Formula & Space group & System & measured & Functional & Remark & Result \\
\hline
tetragonal CuIn5 & P4/mmm, tetragonal & -1.5% biaxial strain in the (100) plane & - & DFT (PBEsol) & - & mean atomic volume 22.4 Å3/atom \\
tetragonal Y2O2Te (yttrium oxytelluride) & I4/mmm, tetragonal & +2% biaxial strain in the (110) plane, other dimensions held & - & EV93 & doubtful & electron band mass 1.59 mₑ \\
Nb4AlC3 MAX phase & - & - & - & OFR2 & - & DOS within ~0.4 eV of EF 0.324 states/eV per atom \\
Ni5GaSe2 & I4/mmm & -3% biaxial strain in the (001) plane, other dimensions held & - & r2SCAN+rVV10 & - & mean nearest-neighbour distance 2.326 Å; minimum first-shell distance around Ga 2.434 Å; maximum first-shell Ga–neighbour separation r_max 2.497 Å \\
NpNi2Ge2 & I4/mmm & - & - & DFT (LDA) & not the ground state & total magnetic moment per atom 0.71 μB per atom \\
hexagonal Zr6CuTe2 & P-62m, hexagonal & - & - & PET-MAD-S 1.6 (machine-learned potential) & - & bulk modulus B0 113 GPa \\
tetragonal Cs2MnF4 (cesium tetrafluoromanganate(II)) & I4/mmm, tetragonal & - & - & DFT (PBEsol) & - & mean atomic volume 19.5 Å3/atom \\
HfTiIr2Co2Ga2 & P-4m2 & - & - & HISS & - & total magnetic moment per atom 0.25 μB per atom \\
monoclinic C3H3ClN2O3 & P2_1/m, monoclinic & - & - & HSE06+D3(BJ) & - & theoretical E_gap 4.30 eV \\
In5Br4I & C2/m & +3.6% shear strain between [001] and [010] & - & DFT (r2SCAN) & - & theoretical minimum direct energy gap 1.449 eV \\
orthorhombic FeSnPb & Ima2, orthorhombic & spins alternating (100) planes & - & hybrid DFT (HSE06) & - & total magnetic moment per atom 0.00 μB per atom \\
trigonal Mn4TaNbO9 & P3c1, trigonal & - & - & DFT (PBEsol) & - & maximum site-projected spin moment 4.413 Bohr magnetons \\
triclinic C16Co2F24S8 & P-1, triclinic & - & - & rVV10 & - & mean atomic volume 14.0 Å3/atom \\
tetragonal Mn2FeCoN4 & I-4, tetragonal & - & - & SevenNet-0 (machine-learned potential) & without LO-TO splitting & highest-frequency Γ mode without LO–TO splitting 448 cm-1 \\
orthorhombic Ru3Cu4Co & Amm2, orthorhombic & - & - & SevenNet-l3i5 (machine-learned potential) & - & formation energy per atom 0.25 eV/atom \\
Cu3Al5 & Pmmm & - & - & DFT (r2SCAN) & - & DOS within ~0.2 eV of EF 0.325 states/eV per atom \\
rhombohedral Sn2BiNbO6 & R3, rhombohedral & - & - & DFT (LDA) & - & electron band mass 1.15 mₑ \\
MAX-phase Ti2GaC & - & - & - & DFT (LDA) & - & DOS within ~0.2 eV of EF 0.353 states/eV per atom \\
cubic Cs2KCoC6N6 & Fm-3m, cubic & - & - & PET-OMat-S (machine-learned potential) & - & G_VRH 6.74 GPa; Hill Young's modulus EH 17.96 GPa; C11 44.42 GPa; C12 4.70 GPa; C44 2.59 GPa; Poisson's ratio (Voigt–Reuss–Hill average) 0.333 \\
Pd2AgS4 & P2/m & - & - & r2SCANh & - & theoretical E_gap 0.59 eV \\
trigonal GaBNSb & P3m1, trigonal & at 4.5 GPa & - & r2SCAN+rVV10 & - & mean atomic volume 14.6 Å3/atom \\
orthorhombic Ni5Ag3 & Cmmm, orthorhombic & - & - & hybrid DFT (HSE06) & doubtful & formation energy per atom 0.10 eV/atom \\
tetragonal MgIn2Se4 (magnesium indium selenide) & P-42m, tetragonal & - & - & MS-B86bl & - & mh* (harmonic average over directions) 0.476 mₑ \\
orthorhombic Pt3SnSb2 & Cmcm, orthorhombic & - & - & hybrid DFT (HSE06) & - & mean atomic volume 20.4 Å3/atom \\
trigonal ordered VS1.5Se0.5 & P3m1, trigonal & - & - & vdW-DF2 & - & DOS within ~0.2 eV of EF 0.468 states/eV per atom; spin polarisation near the Fermi level -70.78 %; maximum site-projected spin moment 0.916 Bohr magnetons \\
rhombohedral Mn3Fe2Co2 & R3m, rhombohedral & - & - & MEAM (force field) & - & bulk modulus B0 168 GPa \\
tetragonal InNbPt2 & P4/mmm, tetragonal & - & - & DFT (LDA) & doubtful & ⟨vF⟩ 4.143 10⁵ m/s \\
monoclinic Zr4PtSi4 & C2/m, monoclinic & - & - & SCAN & - & DOS within ~0.2 eV of EF 0.501 states/eV per atom \\
Sc3Ni2Ag & P4/mmm & - & - & OFR2 & - & DOS within ~0.2 eV of EF 0.713 states/eV per atom \\
orthorhombic Nb3Cr2Mo3 & Immm, orthorhombic & on the lattice of Nb3W2Mo3 & - & hybrid DFT (HSE06) & - & DOS within ~0.2 eV of EF 0.452 states/eV per atom \\
orthorhombic-I ZrO2 & Pbca & +1.6% biaxial strain in the (001) plane, other dimensions held & unstrained ZrO2 (monoclinic, P21/c): smallest direct gap = 5.3 eV (electron energy loss spectroscopy) & GW (G0W0 from HSE06) & - & theoretical minimum direct energy gap 5.761 eV \\
Ru2PtPdNi4 & Pmm2 & - & - & WC & doubtful: it includes the strain energy of another functional's geometry & formation energy per atom 0.16 eV/atom \\